Calculated properties

OFR2 predicts that skutterudite CoAs3 [Im-3] has a compression modulus of 130 GPa. In the lab, it shows a bulk modulus of 101 GPa (skutterudite).

r²SCAN+rVV10 gives Mn3O4 [I41/amd] a formation energy per atom of -2.12 eV per atom. When it is measured, the formation enthalpy is -1387 kJ/mol (298 K).

G0W0@PBE predicts that Mg$_{2}$GeSe$_{4}$ [Pnma] (r2SCAN-optimized structure) has a calculated bandgap energy of 2.78 eV. As measured, it has a band gap of 2.02 eV (orthorhombic, single crystal).

DFT (r2SCAN) predicts that RbAuCl$_{4}$ [C2/c] has a crystal cohesive energy of 2.67 eV per atom.

revPBE gives CsCuS$_{6}$ [P$\bar{1}$] (remark: it relaxed far from the starting structure) a mean atomic volume of 36.6 Å^3/atom. In the lab, it shows a volume of 25.24 Å³/atom (diffraction).

r²SCAN0 predicts that rock-salt RbI [Fm-3m] has an effective isotropic shear modulus μ of 5.58 GPa, an E (polycrystalline average) of 14.3 GPa, a Poisson's ratio of a randomly oriented polycrystal of 0.285, a C$_{11}$ of 27.7 GPa, a C$_{12}$ of 2.8 GPa and a C$_{13}$ of 2.8 GPa. In experiments on it, the shear modulus is 5.02 GPa (rock salt, 300 K, Hill average of measured single-crystal constants, ultrasonic pulse), the Young's modulus is 13 GPa (polycrystal, 298 K), the Poisson's ratio is 0.31 (polycrystal, 298 K), the C11 is 25.57 GPa (cubic, single crystal, 300 K) and the C12 is 3.4 GPa.

DFT-PBEsol predicts that Ni2VGa [Fm-3m] has a formation energy per atom of -0.32 eV per atom.

vdW-DF3-opt2 gives sylvanite AgAuTe$_{4}$ a lattice constant a of 8.928 Å, a b of 4.429 Å, a lattice parameter c of 10.220 Å and a unit cell parameter beta of 124.37 °. Experimentally, AgAuTe4 (P2/c) has b = 4.478 Å (X-ray structure refinement, on the paper's own axes).